Zn3SiO5 [P4/nmm, #129] by LDA (remark: doubtful) => directionally averaged hole effective mass (harmonic mean) 1.429 m₀
HgCdSe2 [P3m1, #156], at 3 GPa by MACE-MPA-0 (machine-learned potential) (remark: without LO-TO splitting) => maximum zone-center phonon frequency (no LO-TO splitting) 177 cm⁻¹
RuNiGe4 [R-3m] by SevenNet-l3i5 (machine-learned potential) => volume per atom 16.2 Å^3/atom
MgSnN2 [P3m1, #156] by MACE-MPA-0+D3(BJ) (machine-learned potential) => volume per atom 14.1 Å^3/atom
SrTi2SnS6 [P4/mmm, #123] by r2SCAN => N(E) within ~0.2 eV of EF 0.216 states/eV per atom
V3ZrSe6Te2 [Pm, #6], on the lattice of Hf3ZrSe6Te2 by PBE+D3(BJ) => magnetic moment per atom 0.32 Bohr magnetons per atom
LaSc2BiO6 [R32] by PBE => directionally averaged hole effective mass (harmonic mean) 3.614 m₀
Fe2Co3Pt3 [P-4m2], +1.6% biaxial strain in the (001) plane, other dimensions held by PBE => N(E) within ~0.2 eV of EF 0.815 states/eV per atom, degree of spin polarisation around EF -60.15 %, largest atomic spin magnetic moment 3.098 μ_B, E_strain 7.768 meV atom⁻¹, mean in-plane stress (negative in compression) 6.730 GPa
MnSe [P63/mmc], +0.5% biaxial strain in the (10-10) plane by rSCAN => largest atomic spin magnetic moment 4.093 μ_B
Au3Cu4 [Imm2], -1% biaxial strain in the (001) plane by PBEsol => cell length a 2.740 Å, lattice parameter b 3.439 Å, lattice constant c 20.46 Å, density 14.55 g/cc, mean nearest-neighbor separation 2.580 Å, shortest Cu–neighbor distance in the first coordination shell 2.478 Å
Y3InP4 [Pm-3m, #221] by r2SCAN => calculated energy band gap 0.00 eV
InAlO3 [R32] by MACE-MPA-0 (machine-learned potential) => K0 186 GPa
Co3PtSi8 [C2/m] by PET-OMat-S (machine-learned potential) => G_VRH 49.71 GPa, VRH Young's modulus 135.1 GPa
Li2CrMn2O7 [P-1] by r2SCAN => magnetic moment per atom 0.67 Bohr magnetons per atom
TaPbS2 [P63/mmc, #194] by AM05 => volume per atom 21.4 Å^3/atom
tetragonal WSi2 [I4/mmm] by SevenNet-0 (machine-learned potential) (remark: without LO-TO splitting) => maximum zone-center phonon frequency (no LO-TO splitting) 339 cm⁻¹ [experiment: WSi2 (I4/mmm): highest zone-centre phonon = 450 cm⁻¹ (film, Raman scattering)]
Ga2AlN2Sb [P3m1, #156] by SevenNet-0 (machine-learned potential) => formation energy -0.36 eV atom⁻¹
VSn3S8 [P2/m, #10] by LDA => N(E) within ~0.4 eV of EF 0.348 states/eV per atom, degree of spin polarisation around EF 37.34 %, largest atomic spin magnetic moment 0.692 μ_B
Y3Si6N11 [P4bm, #100], -1% uniaxial strain along [001] by PBE => electron effective mass m* 1.89 m₀
KLaZrTiO6 [I-4, #82], -1.5% biaxial strain in the (001) plane by PBEsol => E_strain 5.930 meV atom⁻¹, mean in-plane stress (negative in compression) -4.835 GPa
TiVO4 [P21/c, #14] by PBE+U => magnetic moment per atom 0.17 Bohr magnetons per atom
MnPd [C2/m, #12] by SCAN => N(E) within ~0.4 eV of EF 0.524 states/eV per atom, largest atomic spin magnetic moment 3.951 μ_B [experiment: MnPd (P4/mmm): ordered moment = 4.4 μB (for Mn, neutron diffraction)]
BaPd2As2 [C2/m, #12] by PBE => volume per atom 21.9 Å^3/atom
vacancy-ordered double perovskite Cs2TeCl6 [Fm-3m], +1% biaxial strain in the (001) plane by r2SCAN => volume per atom 33.2 Å^3/atom [experiment: unstrained Cs2TeCl6 (Fm-3m): volume = 31.65 Å³/atom (diffraction)]
In4GaPSb4 [Cm, #8], +2% biaxial strain in the (010) plane, other dimensions held by r2SCAN => E_strain 8.424 meV atom⁻¹, mean in-plane stress (negative in compression) 2.117 GPa
MoTe2, freestanding sheet by PBEsol => electron affinity χ 3.73 eV
TiWAl6 [P4/mmm, #123] by r2SCAN => lowest optical phonon frequency at Γ (imaginary shown as negative) 137.8 cm⁻¹
cubic CaZrO3 [Pm-3m, #221] by HSE06 => calculated Eg (direct) 5.318 eV
CuPt-ordered GaAlAs2 [R3m, #160], at 1 GPa by PBEsol => lowest optical phonon frequency at Γ (imaginary shown as negative) 61.48 cm⁻¹
ScCu2GaO4 [P-3m1, #164], -3% biaxial strain in the (0001) plane by PBE => out-of-plane strain ε⊥ for the (0001) orientation 1.430 %
Co4GeSi3 [P21, #4] by SCAN => N(E) within ~0.4 eV of EF 0.526 states/eV per atom
TiSiO4 [Pmc21, #26] by PBEsol => calculated Eg (direct) 3.730 eV